* MgInAlO$_{4}$ (space group R3m, rhombohedral), at 4 GPa: PET-OMat-S (machine-learned potential) volume 11.3 Å³ per atom
* YSc$_{2}$N$_{3}$ (space group C2/c, monoclinic): PBEsol volume 12.2 Å³ per atom
* BaPbSn2O6 (space group Amm2), -4.5% biaxial strain in the (100) plane: PBEsol volume 13.1 Å³ per atom
* Hf$_{2}$NbC$_{2}$N (space group P3m1, trigonal): r2SCAN+rVV10 volume 11.7 Å³ per atom
* ZrGeO$_{4}$ (zirconium germanate) (space group P2$_{1}$/m, monoclinic): rigid-ion Morse (force field) (remark: doubtful: it relaxed to a cell whose proportions differ from the given one's by over 8%) volume 12.0 Å³ per atom [expt.: ZrGeO4 (I41/a): volume 10.41 Å³/atom (diffraction)]
* Ni$_{4}$AuCuSn$_{2}$ (space group R$\bar{3}$m, rhombohedral), (0001) biaxial strain, ε = +3%: PBE volume 15.0 Å³ per atom
* ordered InTe$_{0.5}$S$_{0.5}$ (space group Fmmm, orthorhombic), uniaxially strained by -1.6% along [001]: PBEsol volume 27.5 Å³ per atom
* YCo$_{3}$AlSi (space group P6/mmm, hexagonal): MACE-MPA-0 (machine-learned potential) volume 14.3 Å³ per atom
* CsMn$_{2}$P$_{2}$ (space group I4/mmm, tetragonal), spin-restricted: PBEsol volume 20.5 Å³ per atom [expt.: CsMn2P2 (I4/mmm): volume 23.87 Å³/atom (diffraction)]
* Zn2SSe (space group P3m1): SevenNet-l3i5 (machine-learned potential) volume 22.0 Å³ per atom
* ordered NiGe$_{0.5}$Si$_{0.5}$ (space group Pmc2$_{1}$, orthorhombic), uniaxially strained by -3.6% along [100]: PBEsol volume 12.4 Å³ per atom
* ordered GaAs$_{0.5}$Sb$_{0.5}$ (space group P3m1, trigonal): PBEsol volume 25.6 Å³ per atom